DFT results

Compound  Space group  Functional  Mean atomic volume [Å³ per atom]  observed
Ti₆N₅  C2/m  r2SCAN meta-GGA  10  -
TiNb₂O₄  P1  r²SCAN+U  12  -
Ca₃Ni₄B₄N₃  I4/mmm  r2SCAN meta-GGA  11  -
Zr₅O₃  Cmc2₁  r2SCAN meta-GGA  15  -
Sc₄Ni₂In₃Si  Amm2  r2SCAN meta-GGA  19  -
Ti₂TaN₂  P1̄  r2SCAN meta-GGA  11  -
NaLiB₄O₇  Fdd2  r2SCAN meta-GGA  9  -
TiW₄Mn₅  Cmmm  r2SCAN meta-GGA  15  -
Ga₅Ge₂  C2  r2SCAN meta-GGA  23  -
Ag₂InAs  F4̄3m  r²SCAN+rVV10  20  -
MgHgZn₂Te₄  I4̄2m  r²SCAN+rVV10  31  -
NiZrN₂  Cmcm  r2SCAN meta-GGA  11  -
HfTa2O7  C2/c  r²SCAN+rVV10  12  -
Hf₂Zn  I4/mmm  r2SCAN meta-GGA  20  -
ZnW₂O₅  P3m1  r2SCAN meta-GGA  11  -
ErFeZn2  Cmm2  r2SCAN meta-GGA  17  -
Ni3V2O6  C2/m  r2SCAN meta-GGA  10  -
U₂TiC₂  C2/m  r2SCAN meta-GGA  14  -
Mg₂Fe₅Cu₂CdAl₆  P4/mmm  r²SCAN+rVV10  14  -
LiBiO₂(OH)₂  P2₁/c  r²SCAN+rVV10  9  -
BaZrNbSe₅  P1̄  r2SCAN meta-GGA  29  -
ZrV₂O₆  Pbcn  r²SCAN+U  10  -
Sn₃SbAs  R3̄m  r²SCAN+rVV10  27  -
Cs₅Ge₂TeS₆  C2/m  r2SCAN meta-GGA  39  -
Ba₂PtO₂  I4/mmm  r2SCAN meta-GGA  20  -
FeAlO₃  R3c  r2SCAN meta-GGA  9  FeAlO3 (Pna21): volume = 9.82 Å³/atom (30 K, diffraction)
NaTa₃O₅F  Immm  r2SCAN meta-GGA  12  -
Ca2Zr4MnZnAs7  R3m  r2SCAN meta-GGA  21  -
SrCu₂F₆  C2/c  r²SCAN+rVV10  13  -
HfTa₂Si₂N₆  R3̄m  r2SCAN meta-GGA  11  -
RbNaCoMnSe₃  C2/m  HSE06 hybrid DFT  28  -
MgPdF₅  Cm  r2SCAN meta-GGA  14  -